Computed values

Task: estimate the PBEsol result for Al2 Ga1 N6 Sc3 (Cm) (strained +3.38% in shear between [100] and [001]).
Answer: average distance from each atom to its closest neighbor 1.957 Å, shortest bond length from Sc to its first coordination sphere 2.031 Å and longest Sc bond length in the first coordination shell 2.167 Å

Q: What does PBE give for Cu1 In1 Sb2 Zn1 (Pmmm)?
A: The unit-cell edge length a is 3.138 Å, the lattice parameter b is 3.947 Å, the lattice constant c is 9.551 Å, the crystallographic density Dx is 6.840 g/cc, the average distance from each atom to its closest neighbor is 2.765 Å and the shortest bond length from In to its first coordination sphere is 3.122 Å.

Q: What does PBE give for Ca2 P1 S6 Sb1 (Fm-3m)?
A: The crystallographic density Dx is 3.155 g/cc, the average distance from each atom to its closest neighbor is 2.530 Å, the unit-cell edge length a is 9.638 Å and the first-shell ⟨d⟩ at the S site is 2.277 Å.

Task: estimate the rVV10 result for 2H-WSe2 ((0001) biaxial strain, ε∥ = -3%, ε⊥ = 0).
Answer: conduction-band effective mass 0.41 m₀

Task: estimate the PBE+D3(BJ) result for I1 N1 Zn2 (P3m1).
Answer: C33 65.07 GPa, C44 1.36 GPa and ν_VRH 0.360

Q: What does PBE give for Ni5AuZn6 (Pmmm)?
A: The average DOS within approximately ±0.4 eV of the Fermi level is 0.373 states/eV per atom.

Q: What does PW91 give for Fe2 Ni2 Pd3 Pt1 (Pmm2)?
A: The average DOS within approximately ±0.2 eV of the Fermi level is 0.810 states/eV per atom, the degree of spin polarisation around EF is -57.45 % and the max. atomic spin moment ms is 3.059 μB.

Q: What does MACE-MPA-0 (machine-learned potential) give for Ba2 Hf1 O6 Ru1 (Fm-3m) (uniaxial strain ε = +0.75% along [001])?
A: The energy relative to the unstrained structure is 0.561 meV/atom and the uniaxial stress (+ tensile, − compressive) is 1.685 GPa.

Q: What does PBE give for Lu2ScNi2 (P4/mbm)?
A: The unit-cell edge length a is 7.121 Å and the lattice constant c is 3.864 Å.

Task: estimate the PBEsol result for B1 In1 N2 (R3m).
Answer: conduction-band effective mass 0.17 m₀

Q: What does PBEsol+D3 give for Bi1 Br1 Se1 (Pnma) (remark: doubtful)?
A: The reciprocal of the direction-averaged inverse hole effective mass is 0.951 m₀.

Q: What does PET-OMAD-S (machine-learned potential) give for ordered Ge0.3Si0.7 (R3m) ((010) biaxial strain, ε = -1.6%)?
A: The energy relative to the unstrained structure is 5.444 meV/atom and the half-trace of the in-plane stress tensor (compression negative) is -2.647 GPa.

Q: What does PBE give for Li3AgO3 (P42/mnm)?
A: The crystallographic density Dx is 3.862 g/cc, the average distance from each atom to its closest neighbor is 1.950 Å, the unit-cell edge length a is 9.205 Å, the lattice constant c is 3.586 Å and the ⟨d⟩ from the Ag site to its 4 NNs is 2.035 Å.

Q: What does LAK give for Cu1 O4 Sn3 (P4mm)?
A: The calculated band-gap energy is 0.00 eV.

Task: estimate the PET-OMAD-S (machine-learned potential) result for ordered In0.5Ga0.5N (P3m1) ((0001) biaxial strain, ε = +1.5%).
Answer: wavenumber of the lowest-lying optical phonon at the Brillouin zone centre (negative if imaginary) 102.6 cm⁻¹

Task: estimate the PBE result for O6 Sr1 Ti2 Zr1 (P4/mmm).
Answer: average DOS within approximately ±0.2 eV of the Fermi level 0.521 states/eV per atom and degree of spin polarisation around EF 10.70 %

Task: estimate the PBE result for SbB5N6 (P3m1).
Answer: crystallographic density Dx 4.878 g/cc, average distance from each atom to its closest neighbor 1.622 Å, unit-cell edge length a 2.674 Å and lattice constant c 14.28 Å

Q: What does MACE-MPA-0 (machine-learned potential) give for C5 Hf1 Si4 (I-4)?
A: The C44 is 114.6 GPa, the ν_VRH is 0.310, the longitudinal wave velocity of the polycrystalline aggregate is 7.717 km/s, the isotropic aggregate VS is 4.047 km/s and the Debye temperature from elastic constants is 595.3 K.

Task: estimate the PBE result for Co3 Li1 O6 (C2/m) ((001) biaxial strain, ε = +2%).
Answer: net magnetization 0.20 μB/atom

Task: estimate the LDA (VWN) result for rock-salt PbSe (relaxed from R3m) (remark: doubtful: it includes the strain energy of another functional's geometry).
Answer: total-energy difference E − E_Cmcm -44.98 meV/atom

Q: What does PET-MAD-S 1.6 (machine-learned potential) give for Ag1 Al2 Cu1 (R3m) ((11-20) biaxial strain, ε = -2%)?
A: The energy relative to the unstrained structure is 6.182 meV/atom and the half-trace of the in-plane stress tensor (compression negative) is -3.213 GPa.

Task: estimate the MACE-MPA-0 (machine-learned potential) result for O3 Si1 Sn1 (R-3).
Answer: C44 8.54 GPa and ν_VRH 0.301

Task: estimate the PBEsol result for a sheet of TaRhTe4.
Answer: E_vac − EF 4.49 eV

Task: estimate the PBE result for B1 PbS ((001) biaxial strain, ε∥ = +2.25%, ε⊥ = 0).
Answer: energy relative to the unstrained structure 10.61 meV/atom and half-trace of the in-plane stress tensor (compression negative) 2.750 GPa

Task: estimate the r2SCAN result for Si3 Ti1 V4 (I4/mcm) ((001) biaxial strain, ε = +1.2%).
Answer: energy relative to the unstrained structure 4.683 meV/atom and half-trace of the in-plane stress tensor (compression negative) 4.973 GPa

Q: What does rVV10 give for Na2PtH6 (Fm-3m) (+2% biaxial strain in the (001) plane)?
A: The energy relative to the unstrained structure is 1.119 meV/atom and the half-trace of the in-plane stress tensor (compression negative) is 0.944 GPa.

Task: estimate the PW91 result for GaYN2 (P4/mmm).
Answer: calculated band-gap energy 0.00 eV

Q: What does GFN1-xTB (tight binding) give for Si5 Sn1 (Imm2) (external pressure of 0.5 GPa)?
A: The wavenumber of the lowest-lying optical phonon at the Brillouin zone centre (negative if imaginary) is 72.13 cm⁻¹.

Q: What does r2SCAN give for La1 N1 O2 Ti1 (Pmma) (in the unit cell of LaZrNO2)?
A: The average distance from each atom to its closest neighbor is 2.141 Å and the ⟨d⟩ from the Ti site to its 6 NNs is 2.108 Å.

Experiment gives unstrained BaSi2 (P-3m1) a volume of 25.20 Å³/atom (diffraction).
Q: What does revPBE give for trigonal BaSi2 ((0001) biaxial strain, ε = -4.5%)?
A: The V/N is 24.8 Å^3/atom.

Task: estimate the HSE06 result for F2 Hf1 Mo1 N2 (P-4m2) (remark: doubtful: the step to a band edge, which was taken from another method's bands, may not hold here).
Answer: calculated band-gap energy 1.64 eV

Q: What does PBEsol give for Sc3In2N5 (Immm)?
A: The reciprocal of the direction-averaged inverse hole effective mass is 0.451 m₀, the Hill-averaged shear modulus GH is 122.2 GPa and the Hill Young's modulus EH is 304.4 GPa.